compound & space group & system & functional & mean atomic volume [A^3/atom] & expt. \\
\hline
Al4GaZn3 & R3m & - & r²SCAN & 16 & - \\
BiLiO2 & Iba2 & - & r²SCAN & 15 & BiLiO2 (Ibam): volume 14.51 Å³/atom (diffraction) \\
Ta2Cu3O8 & P-1 & - & r2SCAN+U & 12 & - \\
BiTa8Hf4Sb2As & Pmm2 & - & GGA-PBEsol & 19 & - \\
ThLaSbS & R3m & - & rev-vdW-DF2 & 28 & - \\
PdCl2 & Pnnm & - & r²SCAN & 26 & volume 23.33 Å³/atom (diffraction) \\
Ga4Zn2O7F & R3m & - & r²SCAN & 11 & - \\
TiLuO3 & Pnma & - & r2SCAN+U & 11 & - \\
MnP-type VS & - & spin-unpolarized & r²SCAN & 14 & VS (Pnma): volume 14.11 Å³/atom (diffraction) \\
Al3AsS6 & P6_3 & - & r²SCAN & 25 & - \\
Nb2MoO8 & P21 & - & r2SCAN+rVV10 & 12 & - \\
ReTi2Zr6 & R-3 & - & r²SCAN & 21 & - \\
B3AsSe2 & P6_3mc & - & r2SCAN+rVV10 & 15 & - \\
Os2FeTi5O & P4/mmm & - & r²SCAN & 13 & - \\
CsAl3Si & Pnma & - & r²SCAN & 29 & - \\
ZnAu2K2 & I4/mmm & - & r²SCAN & 31 & - \\
NbNaS2 & P6_3/mmc & - & r2SCAN+rVV10 & 18 & volume 17.81 Å³/atom (diffraction) \\
AlSb & F-43m & - & HSE06 & 29 & volume 28.86 Å³/atom (diffraction) \\
NbHfONS2 & P2_1 & - & r2SCAN+rVV10 & 15 & - \\
CrCdTe2 & I-42d & - & r²SCAN & 33 & - \\
PtSrH4 & C2/c & - & r2SCAN+rVV10 & 12 & - \\
In3S4 & R-3m & - & r²SCAN & 23 & In3S4 (Fd-3m): volume 22.02 Å³/atom (diffraction) \\
Cu3RbO2 & P-3m1 & - & r²SCAN & 19 & - \\
Hf16N15 & Im-3m & - & r²SCAN & 12 & - \\